Simulation summary

Ba2ZrHfO6 in P4/mmm (started as Pmmm) was studied in HSE06@PBE, where its calculated direct band gap equals 5.335 eV. trigonal CrHfN3Zr in P3m1 was studied in SevenNet-l3i5 (machine-learned potential) (remark: not the ground state), where its formation energy equals -1.22 eV/atom. tetragonal HfO8TiZr2 in I-42m was studied in HSEsol, where its calculated energy band gap equals 5.03 eV. Within HSE06, a sheet of VOBr (-0.75% biaxial strain in its plane) (remark: doubtful: this k-mesh is coarse for a metal) is found to have a CBM depth below vacuum of 4.48 eV. cubic Ba2O6TeZn in Fm-3m was studied in PET-OMat-S (machine-learned potential), where its bulk modulus B0 equals 113 GPa. As measured, Ba2O6TeZn (12-layer polytype, R-3m) has a bulk modulus of 108 GPa (powder, synchrotron X-ray diffraction in a diamond anvil cell with neon). tetragonal Co3Mn3Pt2 in P4mm (uniaxial strain ε = +2.4% along [110]) was studied in PBE (remark: not the ground state), where its average lateral strain equals -0.763 %. rhombohedral AlIn3P4 in R3m was studied in PBEsol, where its unit-cell edge length a equals 4.084 Å, its c-axis length equals 40.04 Å, its ρ_calc equals 4.267 g cm⁻³ and its average nearest-neighbor distance equals 2.472 Å. In2AlSbAs2 in P3m1 (+1.6% biaxial strain in the (0001) plane) was studied in revPBE (remark: without LO-TO splitting), where its ω_max(Γ) equals 329 cm^-1.